First-principles data

1. Sr4OF6 in P4_2/nmc, #137: r2SCAN shear modulus 30 GPa, modulus of elasticity in tension 79 GPa
2. TaGe in P2_13, #198, (100) surface: r2SCAN work function Φ 4.22 eV
3. Ta2O5 in C2, #5: HSE06 calculated E_g^dir 4.31 eV, calculated band gap with SOC 3.80 eV [experiment: Ta2O5 (Amm2): band gap = 4.0 eV (powder, diffuse reflectance); Ta2O5 (phase not stated): band gap = 4.0 eV]
4. Tm4HgS2 in Cmcm: r2SCAN volume 23.2 Å3/atom
5. SrTa2O6 in Pnma: r2SCAN, at 300 K with vibrations V(300 K) from r2SCAN with phonon contributions 13.31 Å3/atom [experiment: volume = 13.12 Å³/atom (diffraction)]
6. IrBi6O12 in R-3, #148: r2SCAN maximum local moment m_max 1.01 Bohr magnetons, saturation magnetisation μ_0M_s 0.00 T, energetic preference for ferromagnetism over the lowest-lying alternative ordering -83 meV per magnetic atom
7. BiZrMg in P4/nmm, #129: r2SCAN magnetic moment per atom 0.00 Bohr magnetons per atom
8. LiHf3H8 in Pm-3m, element: H: r2SCAN, harmonic lowest Γ-point optical phonon frequency (r2SCAN, negative if imaginary) 137 cm-1, highest Γ-point phonon frequency without LO-TO splitting (r2SCAN) 1429 cm-1, softest cell-doubling zone-boundary phonon in r2SCAN (imaginary frequencies given as negative) 79 cm-1, phonon ω_min (r2SCAN, negative if imaginary, else 0) 0 cm-1, highest frequency in the r²SCAN phonon dispersion 1463 cm-1, ⟨ω_ph⟩ (r2SCAN) 848 cm-1
9. Ca3Al2O6 in R-3: r2SCAN+rVV10 volume 13.6 Å3/atom [experiment: Ca3Al2O6 (Pm-3m): volume = 13.43 Å³/atom (diffraction)]
10. Zn3LaAs3 in Pnma, #62: r2SCAN+rVV10 magnetic moment per atom 0.00 Bohr magnetons per atom
11. Na2GeO3 in Cmc2_1, #36: r2SCAN magnetic moment per atom 0.00 Bohr magnetons per atom
12. ZrCu2Al5 in I4/mmm: r2SCAN ratio of the second-largest to the largest principal plasma energy 1, total solar absorptance of a smooth, flat surface 40 %, luminous transmittance in daylight (10 nm film) 16.9 %, localized surface plasmon resonance quality factor −ε_1/ε_2 at 555 nm 0.00, optical reflectance for 555 nm light 56 %, 555 nm reflectivity contrast between light polarizations 10 points
13. IrLuSr3O6 in R-3c, #167: r2SCAN magnetic moment per atom 0.00 Bohr magnetons per atom
14. La2GeAs in Cmcm: r2SCAN bulk modulus K 66 GPa
15. Sn2NiLi in R3m, #160: r2SCAN E_form -0.22 eV per atom
16. Zn4SeS3 in P-43m: r2SCAN lattice thermal conductivity κ_a at room temperature from r2SCAN BTE calculations 21.11 W m-1 K-1, b-axis κ_l at room temperature obtained by solving the BTE with the r²SCAN functional 21.11 W m-1 K-1, c-axis lattice thermal conductivity at room temperature from the Boltzmann transport equation with r2SCAN 21.11 W m-1 K-1, cutoff MFP giving half of the total lattice thermal conductivity at room temperature by the BTE with the r2SCAN meta-GGA 323.0 nm, r2SCAN-BTE orientationally averaged lattice thermal conductivity at room temperature in the isotopically pure limit 22.40 W m-1 K-1, four-phonon scattering rate of heat-carrying phonons normalized to their total rate at room temperature (Boltzmann equation, r2SCAN functional) 14.5 %
17. AuRu2Sc3 in P4/mmm, #123: r2SCAN magnetic moment per atom 0.00 Bohr magnetons per atom
18. GaPdSm in Pnma, #62: r2SCAN volume 20.3 Å3/atom
19. Ca3ZnO in I4/mcm, (112) surface: r2SCAN surface energy 0.75 J/m²
20. NbGa3Ba3Si2O14 in P321, #150, (20-21) surface: r2SCAN (remark: may be polar) surface energy 1.21 J/m²
21. B2 GaCo in Pm-3m, #221: r2SCAN, with independent particles imaginary part of the film's refractive index at 248 nm 1.85, film RI at 248 nm 3.14
22. GeTe in Pnma: r2SCAN calculated energy gap 0.58 eV [experiment: GeTe (R3m): optical gap = 0.5 eV]
23. CrScMgS4 in Imma, #74: HSE06 calculated E_g^dir 2.67 eV
24. ZnMgSeS in P3m1, #156: r2SCAN+rVV10 magnetic moment per atom 0.00 Bohr magnetons per atom